1. V3Ta2Si in P63/mmc: r2SCAN (remark: without LO-TO splitting) highest zone-center phonon frequency 439 cm⁻¹
2. DyCrO3 in Pnma: r2SCAN+U (remark: without LO-TO splitting) highest zone-center phonon frequency 708 cm⁻¹
3. TaSrO2N in Ima2: r2SCAN (remark: has imaginary modes; without LO-TO splitting) highest zone-center phonon frequency 983 cm⁻¹
4. AlLiB14 in Imma: r2SCAN (remark: without LO-TO splitting) highest zone-center phonon frequency 1073 cm⁻¹
5. Bi3O2Se3 in I4/mmm: r2SCAN+rVV10 (remark: has imaginary modes; without LO-TO splitting) highest zone-center phonon frequency 481 cm⁻¹
6. InPSe2S2 in C2: r2SCAN+rVV10 (remark: without LO-TO splitting) highest zone-center phonon frequency 541 cm⁻¹
7. Zn3TeSe2 in Cc: r2SCAN+rVV10 (remark: without LO-TO splitting) highest zone-center phonon frequency 222 cm⁻¹
8. InBi2YO6 in P21/c: r2SCAN (remark: without LO-TO splitting) highest zone-center phonon frequency 559 cm⁻¹
9. Sn6SiO8 in P63mc: r2SCAN (remark: has imaginary modes; without LO-TO splitting) highest zone-center phonon frequency 871 cm⁻¹
10. Y6VO12 in R-3: r2SCAN (remark: has imaginary modes; without LO-TO splitting) highest zone-center phonon frequency 690 cm⁻¹
11. Ca(SCN)2·2H2O in Pnma: r2SCAN+rVV10 (remark: without LO-TO splitting) highest zone-center phonon frequency 3521 cm⁻¹
12. PdYTeO6 in P-31c: r2SCAN (remark: without LO-TO splitting) highest zone-center phonon frequency 707 cm⁻¹
13. BiBaF7 in Pa-3: r2SCAN (remark: without LO-TO splitting) highest zone-center phonon frequency 546 cm⁻¹
14. Ni3Ga7 in Im-3m: r2SCAN (remark: without LO-TO splitting) highest zone-center phonon frequency 289 cm⁻¹
15. Li2O2 in P42/mnm: r2SCAN (remark: without LO-TO splitting) highest zone-center phonon frequency 876 cm⁻¹ [observed: Li2O2 (P63/mmc): highest zone-centre phonon = 790 cm⁻¹ (powder, Raman)]
16. InSrF5 in C2/c: r2SCAN (remark: without LO-TO splitting) highest zone-center phonon frequency 485 cm⁻¹
17. Ta2FeB2 in P4/mbm: r2SCAN (remark: without LO-TO splitting) highest zone-center phonon frequency 746 cm⁻¹
18. V2InBiO8 in P-3m1: r2SCAN (remark: has imaginary modes; without LO-TO splitting) highest zone-center phonon frequency 989 cm⁻¹
19. VSnSrF6 in P-31c: r2SCAN+U (remark: has imaginary modes; without LO-TO splitting) highest zone-center phonon frequency 437 cm⁻¹
20. Gd2(C3H2O6)3·6H2O in R32: r2SCAN+rVV10 (remark: without LO-TO splitting) highest zone-center phonon frequency 3594 cm⁻¹
21. Y10RhAl3 in P63/mmc: r2SCAN (remark: without LO-TO splitting) highest zone-center phonon frequency 244 cm⁻¹
22. B2 CaO: r2SCAN (remark: without LO-TO splitting) highest zone-center phonon frequency 153 cm⁻¹ [observed: CaO (Fm-3m): highest zone-centre phonon = 311 cm⁻¹]
23. Ta4Ba3O12 in Im-3m: r2SCAN (remark: without LO-TO splitting) highest zone-center phonon frequency 733 cm⁻¹
24. Tm(OH)2Cl in Pnma: r2SCAN+rVV10 (remark: without LO-TO splitting) highest zone-center phonon frequency 3707 cm⁻¹